DFT results

formula & symmetry & system & functional & remark & result & experiment \\
\hline
YSi2 & C2/m & - & HSE & - & theoretical energy gap 0.0 eV & YSi2 (phase not stated): band gap = 0 eV (metallic, no gap) \\
Ag$_{3}$NO$_{3}$Se & R3c & - & MACE-MPA-0 (machine-learned potential) & - & average volume per atom 16 Å^3/atom & - \\
V$_{2}$Al$_{2}$BaO$_{8}$ & P$\bar{3}$ & - & HSE & - & magnetic moment per atom 0.2 Bohr magnetons per atom & - \\
C$_{6}$H$_{4}$INO & P2$_{1}$ & - & rVV10 & - & G$_{H}$ 5.08 GPa; E$_{VRH}$ 13.51 GPa; Poisson's ratio (Hill) 0.328 & - \\
C$_{9}$H$_{8}$BrNO & P$\bar{1}$ & - & HSE06+D3(BJ) & - & theoretical E$_{g}$^dir 4.124 eV & - \\
Fe2AuNi4 & Imm2 & - & PET-OMat-S (machine-learned potential) & - & bulk elastic modulus 86 GPa & - \\
C4H4O2 & P21 & - & rVV10 & - & average volume per atom 10 Å^3/atom & volume = 10.67 Å³/atom (226 K, diffraction) \\
Sr2PdH4 & I4/mmm & - & GGA-PBEsol & - & elastic-constant Debye temperature T$_{D}$ 297.9 K & - \\
K$_{2}$Na$_{4}$I$_{5}$Cl & C2/m & +1.2% shear strain between [010] and [001] & WC & - & electron band mass 0.32 m₀ & - \\
HfSc$_{2}$N$_{3}$ & P$\bar{3}$m1 & - & WC & - & average DOS within approximately ±0.2 eV of the Fermi level 0.182 states/eV per atom & - \\
Ru$_{7}$V & Fm$\bar{3}$m & on the lattice of VNi7 & GGA-PBEsol & doubtful & average DOS within approximately ±0.2 eV of the Fermi level 0.771 states/eV per atom & - \\
Ga$_{2}$Ca$_{5}$P$_{4}$ & Cmce & at 2 GPa & r²SCAN & - & longest P bond length in the first coordination shell 2.828 Å; volume change -4.910 % & - \\
BiZnNO & P4/nmm & at 12 GPa & r2SCAN-L & - & average volume per atom 13 Å^3/atom & - \\
AlCo$_{3}$Ti$_{2}$ & P4/mmm & - & HSE & doubtful & theoretical energy gap 0.0 eV & - \\
NiCoHf$_{2}$Si$_{4}$ & Pm & on the lattice of Ti2CoNiSi4 & HSE & - & average DOS within approximately ±0.2 eV of the Fermi level 0.242 states/eV per atom & - \\
ScTiO3 & Pmn21 & - & GW (G0W0 from r2SCAN) & - & theoretical energy gap 0.6 eV & - \\
Pd$_{2}$HfSe$_{6}$ & C2/m & +2% biaxial strain in the (010) plane & HSE & - & theoretical energy gap 0.5 eV & - \\
NiSb4Te7 & P-3m1 & at 2 GPa & r2SCAN+rVV10 & - & average volume per atom 28 Å^3/atom & - \\
β-trilithium nitride & - & +1.5% shear strain between [11-20] and [1-100] & HLE16 & - & electron band mass 0.42 m₀ & - \\
TiZrHf$_{2}$O$_{8}$ & Pm & +1% uniaxial strain along [001] & r²SCAN & - & directional harmonic mean hole mass ⟨1/m$_{h}$*⟩⁻¹ 2.847 m₀ & - \\
In$_{4}$Ag & R$\bar{3}$m & - & HSE & - & average DOS within approximately ±0.2 eV of the Fermi level 0.374 states/eV per atom & - \\
L10 FeNi & P4/mmm & +1.12% shear strain between [001] and [100] & PBEsol+SOC & - & average DOS within approximately ±0.2 eV of the Fermi level 0.637 states/eV per atom; highest spin magnetic moment among all atomic sites 2.530 μ_B; largest orbital moment magnitude on any atom 0.046 μ_B & unstrained Fe0.5Ni0.5 (alloy, Fm-3m): ordered moment = 2.6 μB (for Fe, neutron diffraction and magnetometry) \\
InPS$_{3}$Se & P1 & - & r²SCAN & - & transverse sound velocity v$_{t}$ of the polycrystalline aggregate 1.925 km s⁻¹; elastic-constant Debye temperature T$_{D}$ 215.2 K & - \\
InZnF$_{6}$ & R$\bar{3}$ & +2.4% uniaxial strain along [0001] & PET-OMAD-S (machine-learned potential) & - & average volume per atom 14 Å^3/atom & - \\